Simulation summary

MoPt2-type VPt2 (Immm) by vdW-DF3-opt2 → cell volume per atom 14.4 Å³/atom; vs experiment: volume = 14.39 Å³/atom (diffraction)